{"compound": "Y3Cu2Ga", "space_group": "Cmcm", "method": "r²SCAN", "ΔEf [eV/atom]": -0.38}
{"compound": "CuMnGaS3", "space_group": "Cm", "method": "r²SCAN", "ΔEf [eV/atom]": -0.82}
{"compound": "Zn2Te3O8", "space_group": "C2/c", "method": "HSE06", "ΔEf [eV/atom]": -1.17, "experiment": "formation enthalpy -1722 kJ/mol (powder, 298.15 K, acid-solution calorimetry in 5 N HCl)"}
{"compound": "Cu2HgGeTeS3", "space_group": "Cm", "method": "HSE06", "ΔEf [eV/atom]": -0.34}
{"compound": "Ti2TaC", "space_group": "C2/m", "method": "r²SCAN", "ΔEf [eV/atom]": -0.48}
{"compound": "Cd4OSe3", "space_group": "P-43m", "method": "HSE06", "ΔEf [eV/atom]": -0.75}
{"compound": "PbPdBr6", "space_group": "C2/c", "method": "r²SCAN", "ΔEf [eV/atom]": -0.59}
{"compound": "ordered HgTe0.2Se0.8", "space_group": "I-4", "method": "r²SCAN", "ΔEf [eV/atom]": -0.24}
{"compound": "olivine-type magnesium thioaluminate", "method": "r2SCAN+rVV10", "ΔEf [eV/atom]": -1.41}
{"compound": "B20 cobalt monosilicide", "method": "r²SCAN", "ΔEf [eV/atom]": -0.47, "experiment": "formation enthalpy -100 kJ/mol (298 K)"}
{"compound": "ScNbN2", "space_group": "P6_3/mmc", "method": "r²SCAN", "ΔEf [eV/atom]": -1.88}
{"compound": "ErAl3Ge3", "space_group": "R-3", "method": "HSE06", "ΔEf [eV/atom]": -0.33}
{"compound": "V2Si2O7", "space_group": "Fd-3m", "method": "r²SCAN", "ΔEf [eV/atom]": -2.77}
{"compound": "lanthanum oxyiodide (LaOI)", "space_group": "P4/nmm", "method": "rev-vdW-DF2", "ΔEf [eV/atom]": -2.92}
{"compound": "Tb2PdO4", "space_group": "Cmce", "method": "r²SCAN", "ΔEf [eV/atom]": -2.94}
{"compound": "lithium nitridotungstate (Li6WN4)", "space_group": "P4_2/nmc", "method": "HSE06+D3", "ΔEf [eV/atom]": -0.93}